Q: What does PBE+D3(BJ) give for rhombohedral Zn2SnSiO6 (R3, rhombohedral) (under biaxial strain of +0.8% in the (0001) plane)?
A: The harmonic mean of the directional hole effective masses is 2.156 m0.

Q: What does GGA-PBEsol give for monoclinic Ge2STe (Cm, monoclinic) ([100] axis strained uniaxially by -1.2%) (remark: doubtful)?
A: The harmonic mean of the directional hole effective masses is 0.059 m0.

Q: What does WC give for rhombohedral YSc2In2N5 (R3m, rhombohedral)?
A: The harmonic mean of the directional hole effective masses is 0.418 m0.

Q: What does r²SCAN give for trigonal MgZn2O3 (P3m1, trigonal) (remark: doubtful)?
A: The harmonic mean of the directional hole effective masses is 0.732 m0.

Task: estimate the MS2 result for orthorhombic BaSrHf2O6 (Imm2, orthorhombic) (+3.38% [100]/[010] shear strain) (remark: doubtful).
Answer: harmonic mean of the directional hole effective masses 2.355 m0

Q: What does GGA-PBE give for monoclinic WMo3S4Se4 (Pm, monoclinic) (under biaxial strain of -2% in the (001) plane)?
A: The harmonic mean of the directional hole effective masses is 1.064 m0.

Q: What does GGA-PBEsol give for monoclinic Ag2InGaO4 (C2/m, monoclinic) (remark: doubtful)?
A: The harmonic mean of the directional hole effective masses is 0.750 m0.

Q: What does LDA give for orthorhombic Sb4Se3Te3 (Pmn2_1, orthorhombic) (under biaxial strain of +0.5% in the (010) plane) (remark: doubtful: the gap is so narrow that the bands may be inverted)?
A: The harmonic mean of the directional hole effective masses is 0.651 m0.

Task: estimate the GGA-PBE result for GaIn3O6 (Cm) (+0.8% biaxial strain in the (001) plane) (remark: doubtful).
Answer: harmonic mean of the directional hole effective masses 1.528 m0

Q: What does GGA-PBEsol give for orthorhombic SiO2 (Fddd, orthorhombic) ([001] axis strained uniaxially by +2.4%)?
A: The harmonic mean of the directional hole effective masses is 1.984 m0, the energy relative to the unstrained structure is 2.228 meV per atom and the uniaxial tensile stress (negative in compression) is 2.308 GPa.

Task: estimate the optB88-vdW result for TiO2-II (Pbcn) (+1.6% uniaxial strain along [001], other dimensions held).
Answer: harmonic mean of the directional hole effective masses 1.109 m0, energy relative to the unstrained structure 2.994 meV per atom and uniaxial tensile stress (negative in compression) 5.685 GPa
In experiments on unstrained TiO2 (anatase, I41/amd), the hole mass is 0.8 m_e.

Q: What does GGA-PBEsol give for tetragonal BaPbW2O8 (I-4, tetragonal) (remark: doubtful)?
A: The harmonic mean of the directional hole effective masses is 2.801 m0.

Task: estimate the mBJ result for tetragonal LaBiAl2O6 (P4/nbm, tetragonal).
Answer: harmonic mean of the directional hole effective masses 1.181 m0

Q: What does r2SCAN+rVV10 give for In2AlB3N6 (P-6) (remark: doubtful)?
A: The harmonic mean of the directional hole effective masses is 2.273 m0.

Task: estimate the GGA-PBEsol result for rhombohedral ScCu3Se3 (R-3, rhombohedral).
Answer: harmonic mean of the directional hole effective masses 0.268 m0

Task: estimate the GGA-PBE result for trigonal Cd2SSe (P3m1, trigonal).
Answer: harmonic mean of the directional hole effective masses 0.279 m0

Task: estimate the r²SCAN result for tetragonal Mg4CBr4 (I4/mmm, tetragonal) (under an applied pressure of 3 GPa) (remark: doubtful).
Answer: harmonic mean of the directional hole effective masses 0.544 m0

Task: estimate the LDA result for WMoSe3Te (P3m1) (-1.5% uniaxial strain along [11-20]).
Answer: harmonic mean of the directional hole effective masses 1.224 m0

Task: estimate the BLYP result for monoclinic LaScTa2O8 (Cm, monoclinic) (+2% strain along [100], no Poisson relaxation) (remark: doubtful).
Answer: harmonic mean of the directional hole effective masses 5.001 m0

Task: estimate the PW91 result for trigonal TiSi2C3 (P3m1, trigonal).
Answer: harmonic mean of the directional hole effective masses 0.853 m0

Task: estimate the GGA-PBE result for tetragonal MnO2 (P4_2nm, tetragonal).
Answer: harmonic mean of the directional hole effective masses 2.107 m0 and maximum local spin moment 2.211 μ_B
Measurements on MnO2 (rutile, P42/mnm) find an ordered moment of 2.34 μB (for Mn, neutron scattering).

Q: What does GGA-PBEsol give for tetragonal YAg2AlH8 (I-4, tetragonal)?
A: The harmonic mean of the directional hole effective masses is 0.798 m0.

Q: What does GGA-PBE give for baddeleyite-type TaNO?
A: The harmonic mean of the directional hole effective masses is 1.205 m0.

Q: What does GGA-PBE give for MgTe (Fm-3m)?
A: The harmonic mean of the directional hole effective masses is 0.447 m0.